Simulation summary

RPBE+SOC predicts that zinc-blende gallium nitride (space group F-43m) has a volume per atom of 12.0 Å^3/atom. In experiments on GaN (P63mc), the volume is 11.52 Å³/atom (diffraction). PBEsol predicts that tetragonal Ga2AlN3 (space group I-4m2) has a volume per atom of 11.1 Å^3/atom. PBEsol gives alpha-germanium telluride (+1% biaxial strain in the (0001) plane) a volume per atom of 26.5 Å^3/atom. As measured, unstrained GeTe (Fm-3m) has a volume of 27.16 Å³/atom (diffraction). r2SCAN predicts that φ-AgIn2 (+1% biaxial strain in the (001) plane) has a volume per atom of 22.7 Å^3/atom. Experimentally, unstrained AgIn2 (I4/mcm) has a volume of 22.17 Å³/atom (diffraction).